Calculated properties

Q: What does PBEsol give for AlCoIrTi (F4̄3m, no. 216) (at 4 GPa)?
A: The net spin moment is 0.25 μB per atom.

Q: What does r²SCAN give for NiPt3 (R-3m) (remark: doubtful)?
A: The net spin moment is 0.39 μB per atom.

Q: What does HSE03 give for SnCoMn₂ (F4̄3m, no. 216) (-2.4% uniaxial strain along [111])?
A: The net spin moment is 2.27 μB per atom.
In experiments on unstrained SnCoMn2 (F-43m), the saturation moment per atom is 0.745 μB (polycrystal, 5 K, SQUID).

Task: estimate the r²SCAN+rVV10 result for V₂ZrS₄Se₂ (P3̄m1, no. 164) (-2.25% biaxial strain in the (0001) plane).
Answer: net spin moment 0.23 μB per atom

Q: What does sX-LDA give for α-O (C2/m) (at 4.5 GPa)?
A: The net spin moment is 1.00 μB per atom.

Q: What does PBEsol give for Pt₆VTa (Cmmm, no. 65) (+2.4% biaxial strain in the (001) plane, other dimensions held)?
A: The net spin moment is 0.09 μB per atom.

Q: What does PBEsol+U give for Tl2MnSnSe4 (I-42m) (on the lattice of Tl2MnSnTe4)?
A: The net spin moment is 0.00 μB per atom.

Q: What does r²SCAN+rVV10 give for CrZr₂N (R3̄m, no. 166)?
A: The net spin moment is 1.00 μB per atom.

Q: What does HSE06 give for Ni₁₀PtFe (C2/m, no. 12) (-2.4% uniaxial strain along [010])?
A: The net spin moment is 1.05 μB per atom.

Task: estimate the LDA result for FeF₄ (Cmmm, no. 65) (+0.75% uniaxial strain along [100]) (remark: not the ground state).
Answer: net spin moment 0.00 μB per atom

Q: What does HSE06 give for L12 Mn₃Ge (-2.4% uniaxial strain along [001])?
A: The net spin moment is 3.20 μB per atom.
In experiments on unstrained Mn3Ge (D0_22, I4/mmm), the saturation moment per atom is 0.23 μB (298 K, composition Mn3.4Ge).

Q: What does LDA+U give for Ba2MnO2Cl2 (I4/mmm) (remark: not the ground state)?
A: The net spin moment is 0.71 μB per atom.

Q: What does r²SCAN+SOC give for FeCo2Ga (Fm-3m) (-1.5% uniaxial strain along [111])?
A: The net spin moment is 1.28 μB per atom.
In the lab, unstrained FeCo2Ga (Fm-3m) shows a saturation moment per atom of 1.26 μB.

Q: What does HSEsol give for GaCo₂Ge (Fm3̄m, no. 225) (+1.5% biaxial strain in the (001) plane)?
A: The net spin moment is 0.45 μB per atom.

Task: estimate the PBEsol+SOC result for rutile MoO₂ (P4₂/mnm, no. 136).
Answer: net spin moment 0.64 μB per atom

Q: What does HSE06 give for Ga₃Fe₂Mn (Cmmm, no. 65)?
A: The net spin moment is 0.00 μB per atom.

Task: estimate the optB88-vdW result for GaAlMnTi (I4/mmm, no. 139).
Answer: net spin moment 0.58 μB per atom

Q: What does PBEsol give for WMnMoAl (F-43m) (on the lattice of WMnFeAl)?
A: The net spin moment is 0.00 μB per atom.

Task: estimate the DD-PBE0 result for NiO (R3̄m, no. 166).
Answer: net spin moment 0.00 μB per atom

Q: What does HSE06 give for Al₃CoRh₂Ti₃ (P6̄2m, no. 189)?
A: The net spin moment is 0.04 μB per atom.

Q: What does r²SCAN+rVV10 give for MnAu2Ga (Fm-3m) (+2.4% uniaxial strain along [110], other dimensions held)?
A: The net spin moment is 1.04 μB per atom.

Q: What does HSE06 give for CuSrLiF₆ (P312, no. 149) (+2.25% uniaxial strain along [1-100])?
A: The net spin moment is 0.22 μB per atom.

Q: What does LAK give for NiPtAl2 (P4/mmm) (on the lattice of RuPtAl2)?
A: The net spin moment is 0.00 μB per atom.

Task: estimate the PBE0 result for FeO₂ (P4₂nm, no. 102) (+0.8% uniaxial strain along [100]).
Answer: net spin moment 0.00 μB per atom

Q: What does OFR2 give for AlTiIrNb (F4̄3m, no. 216) (remark: not the ground state)?
A: The net spin moment is 0.70 μB per atom.

Q: What does PBEsol+U+SOC give for Tl₂RbGd₃S₆ (C2/m, no. 12)?
A: The net spin moment is 1.74 μB per atom.

Q: What does TASK give for RuOsBaO₆ (P312, no. 149)?
A: The net spin moment is 0.01 μB per atom.

Task: estimate the LDA result for NbVAu8 (Cmmm).
Answer: net spin moment 0.00 μB per atom

Task: estimate the r²SCAN result for tetragonal Heusler CoRh₂Sb.
Answer: net spin moment 0.55 μB per atom
In experiments on CoRh2Sb (I4/mmm), the saturation moment per atom is 0.65 μB (tetragonal D0_22 Heusler, single crystal, 2 K, magnetometry).

Q: What does M08-HX give for MoKCs₂BrF₅ (I4mm, no. 107)?
A: The net spin moment is 0.30 μB per atom.

Q: What does r²SCAN give for CuNiCo (I4mm, no. 107)?
A: The net spin moment is 0.82 μB per atom.

Q: What does PBEsol give for SnMnAg₂Se₄ (I4̄2m, no. 121) (on the lattice of Ag2CdSnSe4)?
A: The net spin moment is 0.61 μB per atom.